DFT results

Sr₂Bi₂S₅ (No. 62) by HSE06+D3 → net magnetic moment μ 0.00 μ_B/atom
Gd3MgO (Pm-3m) by r2SCAN+rVV10 → modulus of rigidity 42 GPa, Young's modulus (Y) 105 GPa
CaPt₄Ga₂ (No. 136), (100) face by r2SCAN meta-GGA → E_vac − E_F 3.56 eV
BeGeN₂ (No. 26) by HSE06 with spin-orbit coupling where it matters, over all directions → electron band mass 0.31 mₑ
In₃BiTe (No. 156) by r2SCAN+rVV10 → modulus of rigidity 11 GPa, Young's modulus (Y) 30 GPa
AgHg2InS4 (I-4) by r2SCAN+rVV10 → modulus of rigidity 13 GPa, Young's modulus (Y) 38 GPa
AgZnGaS₃ (No. 8) by r2SCAN+rVV10 → net magnetic moment μ 0.00 μ_B/atom
BaLa8CoSi6O26 (P3), interstitial B by r2SCAN+U (remark: with the framework broken) → binding energy E_b of one inserted B atom -1.96 eV
palladseite (Pd₁₇Se₁₅), (100) face by r2SCAN meta-GGA (remark: on the Pd3Se2 side of (100), O next to Pd, H to Se) → H₂O dissociation barrier relative to the adsorbed molecule at the r2SCAN level 1.43 eV, r2SCAN H₂O(g) dissociative chemisorption barrier 0.58 eV, adsorption energy ΔE_ads of H₂O dissociated into neighboring fragments, calculated with r2SCAN 0.53 eV, E_TS(H₂O dissociation, r²SCAN) 0.584 eV
Sc₄V₂O₉ (No. 165) by r2SCAN meta-GGA → ΔE_f -3.40 eV/atom
ferroelectric orthorhombic zirconium oxide by HSE06 hybrid DFT → calculated lowest direct bandgap 5.70 eV, ρ 6.04 g/cm^3, E_compound − E_competing phases 22 meV atom⁻¹ [experimental value: ZrO2 (monoclinic, P21/c): smallest direct gap = 5.3 eV (electron energy loss spectroscopy), density = 5.65 g/cm³]
TcOs (No. 187), no spin by r2SCAN meta-GGA → atomic volume 14.1 Å³/atom